Calculated properties

| formula | symmetry | system | functional | remark | result | measured |
|---|---|---|---|---|---|---|
| CsAgO | I4/mmm | - | DFT (r2SCAN) | - | volume per atom 27.2 Å³ per atom | volume = 26.96 Å³/atom (diffraction) |
| TaNbV2O10 | P4 | - | PET-OMAD-S (machine-learned potential) | - | G_VRH 47.31 GPa; polycrystalline Young's modulus (Hill) 119.8 GPa; single-crystal elastic constant C11 204.8 GPa; single-crystal elastic constant C12 43.51 GPa; single-crystal elastic constant C13 44.66 GPa; single-crystal elastic constant C33 118.5 GPa | - |
| GeO₄Si | No. 3 | - | DFT (PBEsol) | - | formation enthalpy -2.28 eV per atom | - |
| indium nitride | - | - | DFT (LDA) | doubtful | G_VRH 51.45 GPa; polycrystalline Young's modulus (Hill) 136.9 GPa; single-crystal elastic constant C11 211.7 GPa; single-crystal elastic constant C12 108.3 GPa; single-crystal elastic constant C13 89.56 GPa; single-crystal elastic constant C33 213.7 GPa | C12 = 104 GPa (wurtzite, 300 K); InN (P63mc): C11 = 225 GPa (film, grazing-incidence inelastic x-ray scattering), C13 = 108 GPa (film, grazing-incidence inelastic x-ray scattering), C33 = 265 GPa (film, grazing-incidence inelastic x-ray scattering) |
| Nd2Ti3Mn2Fe12 | R-3m | - | DFT (PBE) | - | formation enthalpy 0.03 eV per atom | - |
| AgCu₂Sn | No. 216 | at a pressure of 4 GPa | r2SCAN+rVV10 | - | theoretical E_g 0.00 eV | - |
| GeSi | No. 8 | -2% biaxial strain parallel to (010) | DFT (PBEsol) | - | volume per atom 20.8 Å³ per atom | - |
| InAlO3 | R-3 | - | DFT (PBEsol) | - | Debye temperature derived from elastic moduli 592.4 K | - |
| AsMg₃N | No. 62 | - | DFT (PBEsol) | - | crystallographic density D_x 3.611 g/cm3; avg. NN distance r_NN 2.247 Å; unit-cell edge length a 5.939 Å; cell length b 8.417 Å; c 5.955 Å; mean bond length between the Mg site and its 2 nearest neighbours 2.108 Å | - |
| CoCrFeSi | No. 216 | at a pressure of 20 GPa | DFT (LDA) | - | net spin moment 0.43 Bohr magnetons per atom | CoCrFeSi (alloy, Fm-3m) at ambient pressure: saturation moment per atom = 0.705 μB (saturation magnetization) |
| Mo4Al2CN | P-3m1 | - | DFT (PBEsol) | - | formation enthalpy -0.25 eV per atom | - |
| bismuth antimonate | No. 65 | uniaxial strain ∥ [001]: +2.4% | CHGNet 0.3.0 (machine-learned potential) | - | volume per atom 14.8 Å³ per atom | unstrained BiSbO4 (C2/c): volume = 12.86 Å³/atom (293 K, diffraction) |